Computed values

compound	space group	system	expt.	method	remark	result
TiO2	#62	-	TiO2 (phase not stated): formation enthalpy = -944 kJ/mol, or -3.261 eV/atom (298 K)	MACE-MPA-0+D3(BJ) (machine-learned potential)	-	formation energy -3.1 eV atom⁻¹
LiIn	Pm-3m	-	-	GGA-PBE	doubtful	average v_F 12.26 10⁵ m/s
Pd	Fm-3m	-	volume = 14.71 Å³/atom (diffraction)	LDA	-	V/N 14 Å³/atom
AlB2-type TaB2	P6/mmm	-3% biaxial strain in the (11-20) plane	-	r²SCAN	-	electronic density of states near the Fermi level (within about 0.2 eV) 0.292 states/eV per atom; average v_F 9.501 10⁵ m/s; Drude ħω_p (rms average over x, y and z) 9.452 eV; directionally averaged resistivity–mean free path product 5.804 10⁻¹⁶ Ω m²; energy difference ΔE with respect to the unstrained lattice 36.10 meV per atom; average of the two in-plane principal stresses (tension taken as positive) -22.23 GPa